Calculated properties

formula	symmetry	system	theory	remark	result	experimental value
A15 IrCr3	-	at 10 GPa	GGA-PBEsol	-	V/N 11.7 A^3/atom	IrCr3 (Pm-3n) at ambient pressure: volume = 12.85 Å³/atom (diffraction)
Pb4Ni	No. 152	-	GGA-PBEsol	-	V/N 25.2 A^3/atom	-
Ni5Cr	No. 123	-	GGA-PBEsol	-	ΔEf 0.01 eV atom⁻¹	-
PtCa8	No. 225	-	HSE	doubtful: it includes the strain energy of another functional's geometry	ΔEf -0.26 eV atom⁻¹	-
InNaAs	No. 12	-	TM	-	calculated Eg 0.00 eV	-
NaPb3Ta2O9	P-3m1	-	r²SCAN	-	crystallographic density Dx 9.186 g/cc; average nearest-neighbor distance 2.129 Å; lattice constant a 5.799 Å; lattice parameter c 7.140 Å; ⟨d⟩ from the Pb site to its 12 NNs 2.917 Å	-
CoAg2SiTe4	No. 121	-	GGA-PBEsol	-	ΔEf 0.06 eV atom⁻¹	-
Pd4NiIr	No. 38	-	r²SCAN	-	near-Fermi-level density of states (DOS, window half-width ≈ 0.2 eV) 1.020 states/eV per atom; spin polarisation near the Fermi level -27.69 %; max. atomic spin moment ms 1.205 μ_B	-
Au2NiFe	No. 99	-	PET-OMat-S (machine-learned potential)	-	G_VRH 29.83 GPa; modulus of elasticity (Hill average) 83.73 GPa; elastic stiffness constant C11 188.8 GPa; elastic stiffness constant C12 115.2 GPa; elastic stiffness constant C13 134.0 GPa; elastic stiffness constant C33 158.7 GPa	-
LiScRhPt	F-43m	-	HSE	-	ΔEf -0.96 eV atom⁻¹	-
ε-trinickel nitride	-	-	r²SCAN	-	V/N 9.6 A^3/atom	-
Ca2CdPBi	Cmc21	-	GGA-PBEsol	-	ΔEf -0.79 eV atom⁻¹	-
Mg3CdSe4	No. 121	-	HSE	-	ΔEf -1.25 eV atom⁻¹	-
Zn5Cu4	No. 139	+2% biaxial strain in the (001) plane	GGA-PBEsol	-	near-Fermi-level density of states (DOS, window half-width ≈ 0.2 eV) 0.226 states/eV per atom; mean in-plane normal stress in the tension-positive convention 1.261 GPa	-
TaAs2	C2/m	-	r²SCAN	-	V/N 18.1 A^3/atom	-
Sn3PdSr	No. 107	-	PET-OMat-S (machine-learned potential)	-	bulk elastic modulus 55 GPa	-